Simulation summary

Crystal & Space group & Method & Result & lab value \\
\hline
tetragonal Zr3RuCd2 & P4/mmm, tetragonal & r2SCAN & density of states N(E) averaged over approximately E_F ± 0.2 eV 0.765 states/eV per atom & - \\
tetragonal Ba2Lu2O5 & P4/mmm, tetragonal & PBEsol & calculated min. direct gap 2.080 eV & - \\
HfNbCGa & P63mc & HSE06 & calculated bandgap 0.00 eV & - \\
Zr2InC & R3m & LDA & density of states N(E) averaged over approximately E_F ± 0.2 eV 0.311 states/eV per atom; average electron speed at the Fermi level 5.270 10⁵ m/s & - \\
rhombohedral BeCdHg3S5 & R3m, rhombohedral & SevenNet-l3i5+D3(BJ) (machine-learned potential) & stiffness matrix element C44 10.74 GPa; VRH Poisson's ratio 0.426; longitudinal sound speed in the polycrystalline material 3.425 km s⁻¹; polycrystalline transverse sound velocity 1.230 km s⁻¹; Θ_D (elastic) 145.7 K & - \\
monoclinic Zn2TiO4 & C2/m, monoclinic & r2SCAN & cell volume per atom 11.3 A^3/atom & Zn2TiO4 (P4322): volume 10.81 Å³/atom (diffraction) \\
tetragonal Ta3Mo2Rh & P4/mmm, tetragonal & rSCAN & density of states N(E) averaged over approximately E_F ± 0.2 eV 0.616 states/eV per atom & - \\
Rb2CdZn2O4 & C2/m & MACE-MPA-0+D3(BJ) (machine-learned potential) & incompressibility 52 GPa & - \\